Q: What does PET-OMAD-S+D3(BJ) (machine-learned potential) give for hexagonal InGaTe2 (P63mc, #186)?
A: The V/N is 30.3 Å³ per atom.

Task: estimate the PET-OMat-S (machine-learned potential) result for tetragonal In2GaAlP4 (P-4m2, #115) (-0.5% biaxial strain parallel to (001)).
Answer: V/N 23.4 Å³ per atom

Task: estimate the DFT-PBE result for cubic Al3ScN4 (P-43m, #215) (-0.8% uniaxial deformation along [110]).
Answer: V/N 11.6 Å³ per atom

When unstrained Cs2O (R-3m) is measured, the volume is 33.10 Å³/atom (diffraction).
Task: estimate the AM05 result for anti-CdCl2-type Cs2O (R-3m) (+1% biaxial strain in the (0001) plane).
Answer: V/N 36.3 Å³ per atom